First-principles data

Nd2ZnAl (space group Fm-3m) by DFT-r2SCAN → cell volume per atom 26 Å³ per atom
NaMo2O4 (space group P-1) by DFT-r2SCAN → cell volume per atom 12 Å³ per atom
Li2MnAuF8 (space group P-1) by r2SCAN+U+rVV10 → cell volume per atom 12 Å³ per atom
Li2PbS3 (space group Cmc21) by r2SCAN+rVV10 → cell volume per atom 23 Å³ per atom
CoP2I6 (space group C2/c) by r2SCAN+U+rVV10 → cell volume per atom 39 Å³ per atom
CsCrWCl6 (space group Cm) by r2SCAN+U+rVV10 → cell volume per atom 30 Å³ per atom
Hf2S (space group P63/mmc) by r2SCAN+D4 → cell volume per atom 19 Å³ per atom
LiLaBi2 (space group P4/nmm) by DFT-PBE → cell volume per atom 29 Å³ per atom
TiW4C5 (space group R3m) by DFT-r2SCAN → cell volume per atom 10 Å³ per atom
UAu2Si2 (space group I4/mmm) by DFT-PBE → cell volume per atom 19 Å³ per atom
EuYBrF4 (space group P4/nmm) by DFT-r2SCAN → cell volume per atom 19 Å³ per atom
ScTaVB6 (space group P6mm) by DFT-r2SCAN → cell volume per atom 9 Å³ per atom
Fe5Rh7Sn4 (space group I222) by DFT-PBE → cell volume per atom 15 Å³ per atom
LiY2C (space group P-3m1) by DFT-r2SCAN → cell volume per atom 23 Å³ per atom
CuTaF8 (space group C2/m), spin-paired calculation by DFT-r2SCAN → cell volume per atom 13 Å³ per atom
TiGe2O6 (space group C2) by DFT-PBE → cell volume per atom 16 Å³ per atom
potassium plumbate (space group C2/m) by r2SCAN+rVV10 → cell volume per atom 16 Å³ per atom; vs observed: K2PbO3 (P63/mcm): volume = 15.87 Å³/atom (diffraction)
Hf3MoRe5 (space group P-3m1) by DFT-r2SCAN → cell volume per atom 17 Å³ per atom
UPuCl8 (space group I-4) by r2SCAN+U → cell volume per atom 26 Å³ per atom
SnTeS4 (space group P-3m1) by r2SCAN+rVV10 → cell volume per atom 24 Å³ per atom
rubidium ozonide (space group I4/mcm) by DFT-r2SCAN → cell volume per atom 19 Å³ per atom
NiFeS4 (space group P21/c) by DFT-PBE → cell volume per atom 14 Å³ per atom
HfP2S2 (space group P-3m1) by r2SCAN+rVV10 → cell volume per atom 22 Å³ per atom
spinel MnIn2O4 by DFT-PBE → cell volume per atom 14 Å³ per atom